Computed values

Task: estimate the PBEsol result for Si3C2Ge (I-4m2) (+0.8% uniaxial strain along [110]).
Answer: a 3.270 Å, c-axis lattice parameter 14.78 Å, calculated density 3.803 g/cm^3, mean nearest-neighbour distance 1.992 Å, min. Ge–1NN distance 2.318 Å and longest Ge bond length in the first coordination shell 2.318 Å

Q: What does r2SCAN give for stannite Cu2HgGeS4 (I-42m) (+2.25% biaxial strain in the (001) plane)?
A: The a is 5.631 Å, the c-axis lattice parameter is 10.18 Å, the calculated density is 5.439 g/cm^3, the mean nearest-neighbour distance is 2.315 Å, the min. Hg–1NN distance is 2.594 Å and the longest Hg bond length in the first coordination shell is 2.594 Å.
Experiment gives unstrained Cu2HgGeS4 (I-42m) a = 5.487, c = 10.542 Å (diffraction). Experiment gives unstrained Cu2HgGeS4 (tetragonal, low-temperature modification, I-42m) a density of 5.5339 g/cm³ (X-ray density).

Task: estimate the PBE result for PbCdTe2 (C2/m) (-1.5% biaxial strain in the (001) plane).
Answer: a 14.59 Å, b-axis lattice constant 4.418 Å, c-axis lattice parameter 7.852 Å, calculated density 7.659 g/cm^3, mean nearest-neighbour distance 3.090 Å and min. Cd–1NN distance 3.028 Å

Q: What does r2SCAN give for wurtz-stannite Li2CdSnS4 (+3% biaxial strain in the (010) plane)?
A: The a is 8.246 Å, the b-axis lattice constant is 6.785 Å, the c-axis lattice parameter is 6.727 Å, the calculated density is 3.293 g/cm^3, the mean nearest-neighbour distance is 2.442 Å and the min. Li–1NN distance is 2.451 Å.
In experiments on Li2CdSnS4 (Pmn21), a = 7.955, b = 6.968, c = 6.489 Å (single crystal, 295 K, single-crystal X-ray diffraction, on the paper's own axes).

Task: estimate the PBE result for VRe7GeSi13 (Cm).
Answer: a 23.29 Å, b-axis lattice constant 3.151 Å, c-axis lattice parameter 8.403 Å and lattice parameter β (conventional cell) 92.40 degrees

Task: estimate the PBE result for tetragonal perovskite strontium hafnium oxide.
Answer: a 5.779 Å, c-axis lattice parameter 8.325 Å, calculated density 7.504 g/cm^3, mean nearest-neighbour distance 2.194 Å, min. Sr–1NN distance 2.636 Å and longest Sr bond length in the first coordination shell 2.889 Å
When SrHfO3 (perovskite) is measured, the density is 7.74 g/cm³ (from unit-cell volume).

Q: What does PBEsol give for Cs3Bi2 (C2/c) (+1% uniaxial strain along [100])?
A: The a is 10.01 Å, the b-axis lattice constant is 10.29 Å, the c-axis lattice parameter is 10.00 Å, the calculated density is 5.446 g/cm^3, the mean nearest-neighbour distance is 3.501 Å and the min. Bi–1NN distance is 2.940 Å.
Experimentally, Cs3Bi2 (C2/c) has a = 10.078, b = 10.321, c = 10.145 Å (on the paper's own axes).

Q: What does PBE give for PbCd2SSe2 (P-3m1) (+3.6% biaxial strain in the (0001) plane)?
A: The a is 4.253 Å, the c-axis lattice parameter is 9.758 Å, the calculated density is 6.757 g/cm^3, the mean nearest-neighbour distance is 2.911 Å, the min. S–1NN distance is 2.863 Å and the longest S bond length in the first coordination shell is 2.863 Å.

Task: estimate the PBE result for InAlTe3 (P63/mmc) (at 2 GPa).
Answer: a 4.529 Å, c-axis lattice parameter 17.39 Å, calculated density 5.640 g/cm^3, mean nearest-neighbour distance 2.773 Å, min. Al–1NN distance 2.615 Å and longest Al bond length in the first coordination shell 2.798 Å

Task: estimate the PBEsol result for Ni3Cu3Sn2 (R3m).
Answer: a 4.192 Å, c-axis lattice parameter 20.60 Å, calculated density 9.595 g/cm^3, mean nearest-neighbour distance 2.557 Å, min. Ni–1NN distance 2.550 Å and longest Ni bond length in the first coordination shell 2.596 Å

Task: estimate the PBEsol result for an ultrathin sheet of BiInSe2Te.
Answer: a 4.114 Å, mean nearest-neighbour distance 2.831 Å, thickness d from the bottommost to the topmost atom 6.952 Å, min. In–1NN distance 2.695 Å and longest In bond length in the first coordination shell 2.695 Å

Task: estimate the r2SCAN result for trigonal trimagnesium diantimonide (+0.5% biaxial strain in the (11-20) plane).
Answer: a 4.580 Å, c-axis lattice parameter 7.280 Å, calculated density 3.991 g/cm^3, mean nearest-neighbour distance 2.881 Å, min. Sb–1NN distance 2.823 Å and longest Sb bond length in the first coordination shell 3.134 Å
As measured, unstrained Mg3Sb2 (La2O3 type, P-3m1) has a = 4.582, c = 7.243 Å (alpha form). As measured, unstrained Mg3Sb2 (hexagonal, P-3m1) has a density of 3.99 g/cm³ (298 K).